Simulation summary

Ta4Co7Cu (C2/m), -1% biaxial strain in the (100) plane by LDA → calculated band gap 0.00 eV
Sn2PbBaO6 (P4/mmm, tetragonal) by GGA-PBE → calculated band gap 1.28 eV
Sn2Ge2Se3Te (Pm), +1.12% shear strain between [010] and [001] by TASK → calculated band gap 0.99 eV
ordered Ge2.5Si0.5N4 (I-4, tetragonal), +3% biaxial strain in the (001) plane, other dimensions held by GGA-PBE → calculated band gap 1.30 eV
Al2InSb3 (P1, triclinic) by GGA-PBE (remark: doubtful: it relaxed to a cell whose proportions differ from the given one's by over 8%) → calculated band gap 0.52 eV
Ge2SiN4 (I-42d) by HSE06@PBE → calculated band gap 3.81 eV
CuSbTe2 (R-3m, rhombohedral) by HSE03 → calculated band gap 0.00 eV
Pb3P2O8 (C2, monoclinic) by GGA-PBEsol → calculated band gap 3.62 eV
ordered In0.5Ga1.5O3 (Pc, monoclinic) by PBE0@PBE → calculated band gap 4.22 eV [expt.: In0.5Ga1.5O3 (alloy, monoclinic beta-Ga2O3 type (dominant), C2/m): band gap = 4.55 eV (film)]
ordered YNi4Ga0.5Al0.5 (Cmmm, orthorhombic), -0.5% biaxial strain in the (010) plane by GGA-PBE → calculated band gap 0.00 eV
stishovite (SiO2) (P42/mnm, tetragonal) by HSE06@PBE → calculated band gap 7.16 eV [expt.: optical gap = 8.75 eV (single crystal, 290 K, optical absorption threshold)]
CuNiCoMo (I-4m2, tetragonal), +0.75% shear strain between [110] and [001] by GGA-PBE → calculated band gap 0.00 eV
Sc2LuF9 (Cmmm, orthorhombic) by HSE03 → calculated band gap 8.62 eV
ordered BaHf0.5Zr0.5As2 (P4mm, tetragonal) by GGA-PBE → calculated band gap 0.00 eV
cubic perovskite TiSrO3, -0.8% biaxial strain in the (001) plane by GW (G₀W₀@PBE) → calculated band gap 3.39 eV [expt.: unstrained TiSrO3 (Pm-3m): band gap = 3.2 eV (bulk)]
Pd3AuCu4 (Pmm2), -2% uniaxial strain along [001] by GGA-PBEsol → calculated band gap 0.00 eV